Simulation summary

## Co2 Fe1 Ni3 (P4/mmm)
LDA results
total magnetic moment per atom: 1.25 Bohr magnetons per atom

## Ir1 Mo2 O6 (P3̄m1), at 2.5 GPa
LDA results
remark: not the ground state
total magnetic moment per atom: 0.40 Bohr magnetons per atom

## Co3 Ge1 Mn2 (P3̄m1), at 6 GPa
PBEsol results
total magnetic moment per atom: 1.50 Bohr magnetons per atom

## In3 Ni12 Sn1 (P4/mmm)
HSE06 results
total magnetic moment per atom: 0.36 Bohr magnetons per atom

## Fe1 Ga1 Pd1 Rh1 (F4̄3m)
PBEsol+SOC results
total magnetic moment per atom: 0.85 Bohr magnetons per atom

## Ba2NiF6 (P-3m1)
rMGGAC results
total magnetic moment per atom: 0.22 Bohr magnetons per atom

## Co1 Mn1 Ni2 Pt2 (P2/m)
PBEsol+SOC results
total magnetic moment per atom: 1.08 Bohr magnetons per atom

## Ge1 Mn6 N2 Zn1 (P4/mmm)
MS1 results
remark: doubtful: the cell isn't fully relaxed
total magnetic moment per atom: 1.86 Bohr magnetons per atom

## FeCo2Ga (Fm-3m), +0.8% biaxial strain in the (001) plane
mBEEF results
total magnetic moment per atom: 1.26 Bohr magnetons per atom
experiment: unstrained FeCo2Ga (Fm-3m): saturation moment per atom = 1.26 μB

## Co2 Fe2 Ga2 Ni1 Rh1 (P4̄m2)
AM05+SOC results
total magnetic moment per atom: 1.12 Bohr magnetons per atom

## C₁₄H₁₄NiO₁₆ (P1̄)
r²SCAN+rVV10 results
total magnetic moment per atom: 0.04 Bohr magnetons per atom

## Co1 Fe4 Mn2 Pd1 (I4/mmm)
PBEsol results
remark: doubtful
total magnetic moment per atom: 0.72 Bohr magnetons per atom

## F3 Ni1 Tl1 (Pm3̄m), on the lattice of TlPdF3
sX-LDA results
total magnetic moment per atom: 0.40 Bohr magnetons per atom
experiment: unstrained F3 Ni1 Tl1 (6H, P63/mmc): saturation moment per atom = 0.084 μB (77 K)

## Al1 Co1 Ir1 Mn1 (P4/nmm)
HSE06 results
total magnetic moment per atom: 1.34 Bohr magnetons per atom

## Co4Ni3 (I4/mmm)
r2SCAN results
total magnetic moment per atom: 1.38 Bohr magnetons per atom

## FeB-type manganese monoboride (Pnma), -0.75% biaxial strain in the (010) plane
r²SCAN-L results
total magnetic moment per atom: 0.97 Bohr magnetons per atom
experiment: unstrained MnB (Pnma): saturation moment per atom = 0.96 μB

## MnCo (Pm-3m), +1.5% uniaxial strain along [001]
MS1 results
total magnetic moment per atom: 2.04 Bohr magnetons per atom

## double perovskite LiLa₂RuO₆, -1% uniaxial strain along [100]
HSE06 results
total magnetic moment per atom: 0.30 Bohr magnetons per atom

## Y2TiCoSi2 (P-4m2)
WC results
total magnetic moment per atom: 0.00 Bohr magnetons per atom

## Co1 Fe1 Si1 (P6₃/mmc), on the lattice of FeCoGa
r2SCAN results
total magnetic moment per atom: 1.17 Bohr magnetons per atom

## Cs2 Ni1 Rh2 S4 (Cmcm)
r2SCAN results
total magnetic moment per atom: 0.22 Bohr magnetons per atom

## Mg1 O3 V1 (Cmcm), +1.6% biaxial strain in the (100) plane
HSE06 results
total magnetic moment per atom: 0.20 Bohr magnetons per atom

## Pt1 Sn1 Te6 V1 (Cm)
HSE06 results
total magnetic moment per atom: 0.20 Bohr magnetons per atom

## F1 Na2 S2 V1 (C2/m)
optPBE-vdW results
total magnetic moment per atom: 0.00 Bohr magnetons per atom